First-principles data

At the r2SCAN level, ordered Cs₀.₅K₀.₅Br (space group P-3m1, #164) (+1.5% (0001) biaxial strain) shows a strain energy of 1.086 meV per atom and a mean biaxial stress (tension positive) of 0.316 GPa.
According to PET-OMat-S (machine-learned potential), NiRuZr₂Si₂ (space group R-3m, #166) (remark: without LO-TO splitting) has a highest-frequency Γ mode without LO–TO splitting of 287 cm⁻¹.
At the PBEsol level, Al3GaO6 (space group R-3) (-1% biaxial strain in the (0001) plane) shows a reciprocal of the direction-averaged inverse hole effective mass of 1.753 m₀, a strain energy of 3.233 meV per atom and a mean biaxial stress (tension positive) of -5.543 GPa.
According to r2SCAN, Cs₂FCl (space group R-3m, #166) (+2.4% (0001) biaxial strain) has a volume of 34.8 Å³ per atom.
According to PBEsol, NaCl-type BiLa (lattice fixed to that of LaSb) has a bulk elastic modulus of 64 GPa. Measurements on BiLa (rock salt (B1), Fm-3m) find a bulk modulus of 52 GPa (powder, high-pressure synchrotron XRD).
At the PBE level, a sheet of MoSe2 shows a reciprocal of the direction-averaged inverse hole effective mass of 0.649 m₀.
According to PET-OMat-S (machine-learned potential), ordered AlP₀.₅As₀.₅ (space group Cm, #8) has a bulk elastic modulus of 74 GPa.
According to PET-OMat-S (machine-learned potential), NbRuO₄ (space group Cmmm, #65) (remark: without LO-TO splitting) has a highest-frequency Γ mode without LO–TO splitting of 643 cm⁻¹.
At the r2SCAN level, Ni2Se3O8 (space group C2/c) shows a total magnetic moment per atom of 0.00 μB/atom.
At the CHGNet 0.3.0 (machine-learned potential) level, TaSbO5 (space group I4mm) shows an elastic constant C44 of 18.46 GPa and a Poisson's ratio ν_H in the Hill approximation of 0.325.
At the PBE level, GaFe₆As (space group P-6m2, #187) (alternating spin-up and spin-down (0001) planes) shows a total magnetic moment per atom of 0.01 μB/atom.
At the r2SCAN+D3(BJ) level, PbCsI₂Br perovskite (space group P4/mmm, #123) shows an electron effective mass of 0.18 m₀.
According to r2SCAN, Ga₄In₂As₅Sb (space group P3m1, #156) (-2% strain applied along the [11-20] axis) has a lattice parameter a of 4.160 angstrom, a lattice parameter c of 20.62 angstrom, a crystal density of 5.473 g/cm3, an avg. NN distance r_NN of 2.516 angstrom, a shortest center-to-vertex distance in the In coordination polyhedron of 2.586 angstrom and a longest In bond length in the first coordination shell of 2.715 angstrom.
At the r2SCAN level, Pb3Sn2S5 (space group C2/m) (+1.12% shear strain between [100] and [010]) (remark: doubtful: the cells may differ in a second way, such as a distortion that only some of them made, so their differences needn't come from the stated change) shows a shortest center-to-vertex distance in the Sn coordination polyhedron of 2.631 angstrom.
At the PBE+U level, CoBe₃O₄ (space group Amm2, #38) (remark: not the ground state) shows a largest single-site spin moment (m_max) of 2.400 μB.
At the MACE-MPA-0 (machine-learned potential) level, TaScB₄ (space group Pmmm, #47) shows a bulk elastic modulus of 259 GPa.